{"compound": "hexagonal Mg₂Ni", "space_group": "P6₂22", "system": "(11-20) in-plane biaxial strain of +1%, no out-of-plane cell relaxation", "method": "r2SCAN", "D(E) averaged from about 0.4 eV below to about 0.4 eV above EF [states/eV per atom]": 0.483}
{"compound": "FePtPdNi", "space_group": "Pmmm", "system": "ε_biax = -1.5% in the (010) plane", "method": "LDA", "average volume per atom [Å³ per atom]": 12.5}
{"compound": "Sc₄YN₅", "space_group": "I4/mmm", "method": "PET-OMAD-S (machine-learned potential)", "frequency of the lowest Γ-point optical mode (negative values denote imaginary frequencies) [cm⁻¹]": 135.2}
{"compound": "LiCaMg2", "space_group": "P4/mmm", "system": "+3.6% biaxial strain in the (001) plane, other dimensions held", "method": "PBE", "mean NN distance [Å]": 3.212, "shortest Ca–neighbor distance in the first coordination shell [Å]": 3.526, "distance from Ca to its farthest first-shell neighbor [Å]": 3.954}
{"compound": "cubic Ag₂O", "space_group": "Pn-3m", "system": "uniaxially strained by -0.75% along [110]", "method": "PBEsol", "density [g/cm^3]": 7.394, "mean NN distance [Å]": 2.037, "shortest O–neighbor distance in the first coordination shell [Å]": 2.036, "distance from O to its farthest first-shell neighbor [Å]": 2.038, "mean transverse normal strain [%]": 0.393, "measured": "unstrained Ag2O (cubic, Pn-3m): density = 7.143 g/cm³ (289.8 K)"}
{"compound": "rutile TiO₂", "system": "uniaxially strained by -0.75% along [001]", "method": "r2SCAN", "remark": "doubtful: it includes the strain energy of another functional's geometry", "strain energy Es [meV atom⁻¹]": 1.732}
{"compound": "ordered Mg₀.₅Zn₀.₅O", "space_group": "Cm", "method": "r2SCAN", "shortest Zn–neighbor distance in the first coordination shell [Å]": 1.965, "distance from Zn to its farthest first-shell neighbor [Å]": 1.992}
{"compound": "ordered W₀.₅Mo₀.₅O₂", "space_group": "P-6m2", "method": "r2SCAN+rVV10", "enthalpy of formation [eV/atom]": -2.09}
{"compound": "HfSiO4", "space_group": "P-4m2", "method": "PBE", "calculated band-gap energy [eV]": 2.24, "measured": "HfSiO4 (amorphous): band gap = 6.0 eV"}
{"compound": "Nb3Ag", "space_group": "Pm-3m", "system": "on the lattice of Zr3Ag", "method": "PBEsol", "mean NN distance [Å]": 3.071, "⟨dNN⟩ (Nb site, 12-fold coordination) [Å]": 3.071}
{"compound": "rutile IrO₂", "system": "uniaxially strained by -2% along [110]", "method": "PET-OMat-S (machine-learned potential)", "remark": "without LO-TO splitting", "maximum zone-center phonon frequency (no LO-TO splitting) [cm⁻¹]": 762, "measured": "unstrained IrO2 (rutile, P42/mnm): highest zone-centre phonon = 752 cm⁻¹ (Raman scattering)"}
{"compound": "ordered GeS₀.₂₅Se₀.₇₅", "space_group": "Pm", "system": "ε_biax = +1.2% in the (001) plane", "method": "rev-vdW-DF2", "a [Å]": 8.830, "b lattice parameter [Å]": 3.885, "cell length c [Å]": 10.85, "density [g/cm^3]": 4.990, "mean NN distance [Å]": 2.547, "shortest Se–neighbor distance in the first coordination shell [Å]": 2.573}
{"compound": "TiSeTe", "space_group": "P-6m2", "method": "PBE", "D(E) averaged from about 0.2 eV below to about 0.2 eV above EF [states/eV per atom]": 0.612}
{"compound": "Sr₂HfRuO₆", "space_group": "P4/mcc", "system": "(001) in-plane biaxial strain of +2.4%, no out-of-plane cell relaxation", "method": "PBE", "mean biaxial stress (tension positive) [GPa]": 7.936}
{"compound": "InGa₃Al₂P₆", "space_group": "Cm", "method": "PET-MAD-S 1.6 (machine-learned potential)", "frequency of the lowest Γ-point optical mode (negative values denote imaginary frequencies) [cm⁻¹]": 61.58}
{"compound": "VP2O7", "space_group": "P21/c", "system": "-2.4% biaxial strain in the (001) plane, other dimensions held", "method": "PBEsol", "mean NN distance [Å]": 1.562, "shortest O–neighbor distance in the first coordination shell [Å]": 1.509, "distance from O to its farthest first-shell neighbor [Å]": 1.605}